SOGGA run on Rb3CrTe4 [I-43m], -1.5% biaxial strain in the (001) plane finished: average volume per atom = 37.9 Å^3/atom
HSE06 run on Cs2NaYbCl6 [Fm-3m] finished: average volume per atom = 31.1 Å^3/atom
SG4 run on Ni4Sn3Sb [Cm] finished: average volume per atom = 16.7 Å^3/atom
SCAN+rVV10 run on TiSe5 [Cmcm], pressurized to 1 GPa finished: average volume per atom = 23.5 Å^3/atom
r2SCAN+rVV10 run on Co3NiAl4 [P3m1] finished: average volume per atom = 12.7 Å^3/atom
PET-OMAD-S (machine-learned potential) run on WNi4 [I4/m] finished: average volume per atom = 11.3 Å^3/atom [experimental value: volume = 11.67 Å³/atom (diffraction)]
HSE06 run on Ga4AlBAs6 [P3m1], -1% biaxial strain in the (11-20) plane finished: average volume per atom = 21.0 Å^3/atom
r2SCAN run on Y3MoO6 [R-3], (10-10)-plane biaxial strain: +1% (remark: doubtful: a missing or small moment may come from starting with too little spin, or none) finished: average volume per atom = 13.2 Å^3/atom
rev-vdW-DF2 run on SbOBr [P4/nmm] finished: average volume per atom = 20.0 Å^3/atom
HSE06 run on Ge4RuP4 [P1], -2.25% axial strain in the [100] direction finished: average volume per atom = 17.8 Å^3/atom
r2SCAN run on YOs2 [Fd-3m] finished: average volume per atom = 17.9 Å^3/atom
B3LYP run on MgCdHg2Te4 [I-42m] finished: average volume per atom = 36.9 Å^3/atom